MACE-MPA-0 (machine-learned potential) predicts that andalusite (Al2SiO5) (-1.5% isotropic strain within the (001) plane) has a volume of 10.8 Å³/atom. In experiments on unstrained Al2SiO5 (Pnnm), the volume is 10.69 Å³/atom (diffraction).
PBE+D3(BJ) predicts that ReMoS4 (Pm, no. 6) (+1% isotropic strain within the (001) plane) has a density of states within about 0.2 eV of the Fermi level of 0.506 states/eV per atom, an energy relative to the unstrained cell of 1.879 meV/atom and a mean in-plane stress, positive in tension of 1.740 GPa.
PET-OMat-S (machine-learned potential) predicts that Co7Ir3 (P3m1, no. 156) has a volume of 12.3 Å³/atom.
DFT (PBEsol) gives L10 PtNi ((001)-layered antiferromagnetic order) a density of states within about 0.4 eV of the Fermi level of 1.726 states/eV per atom, a largest spin moment on one atom of 0.000 μB and an energy relative to the ferromagnetic start of 18.12 meV per Ni atom. Measurements on Ni0.5Pt0.5 (alloy, Fm-3m) find an ordered moment of 0.28 μB (for Ni, magnetic diffuse neutron scattering).